First-principles data

| formula | symmetry | case | method | remark | result | measured |
|---|---|---|---|---|---|---|
| Ni | Fm-3m | +1.5% biaxial strain in the (001) plane | WC | - | density of electronic states g(E) within roughly 0.2 eV on either side of the Fermi level 1.729 states/eV per atom; mean Fermi speed 2.769 10⁵ m/s; DOS spin polarization near EF -79.36 %; largest local spin magnetic moment μ_spin 0.688 μB | unstrained Ni (Fm-3m): ordered moment 0.62 μB (for Ni, neutron scattering) |
| ScAlN2 | C2/m | +1% biaxial strain in the (001) plane | DFT-PBEsol | without LO-TO splitting | highest-frequency Γ mode without LO–TO splitting 707 cm^-1 | - |
| PtNiGeSi | Pmn2_1, orthorhombic | +0.8% uniaxial deformation along [001] | DFT-PBE | - | calculated bandgap 0.00 eV | - |
| InVO4 | I4_1/a, tetragonal | -1.5% uniaxial deformation along [110] | MACE-MPA-0 (machine-learned potential) | - | average volume per atom 11.4 Å^3/atom | unstrained InVO4 (Cmcm): volume 13.53 Å³/atom (diffraction) |
| CrRhGe | Ima2, orthorhombic | - | DFT-PBE | - | average volume per atom 14.8 Å^3/atom | - |
| MoHfC2 | P-3m1, trigonal | - | DFT-PBEsol | - | calculated bandgap 0.00 eV | - |
| 2H delafossite CuInO2 | - | under biaxial strain of -3% in the (0001) plane | HSEsol | - | calculated bandgap 1.71 eV | - |
| h-BN | P6_3/mmc, hexagonal | +1% uniaxial deformation along [11-20] | GW (G₀W₀@PBE) | - | calculated bandgap 5.07 eV | unstrained BN (hexagonal, P63/mmc): band gap 5.95 eV (single crystal, direct, estimated from experiment) |
| L10 AuCu | - | - | MS2 | doubtful: it includes the strain energy of another functional's geometry | heat of formation -0.04 eV atom⁻¹ | formation enthalpy -18 kJ/mol, or -0.0932 eV per atom (at 320 K, by liquid tin solution calorimetry) |
| Cd2SeTe | R-3m, rhombohedral | under biaxial strain of +2.4% in the (0001) plane | PET-MAD-S 1.6 (machine-learned potential) | - | energy difference ΔE with respect to the unstrained lattice 8.251 meV atom⁻¹; average in-plane normal stress (+ tensile, − compressive) 2.107 GPa | - |
| Ga3AlN4 | P3m1, trigonal | -0.8% uniaxial deformation along [0001] | GFN1-xTB (tight binding) | - | average volume per atom 12.8 Å^3/atom | - |
| CsScF4 | I-4m2, tetragonal | - | RPBE | doubtful: it relaxed to a cell whose proportions differ from the given one's by over 8% | average volume per atom 25.1 Å^3/atom | - |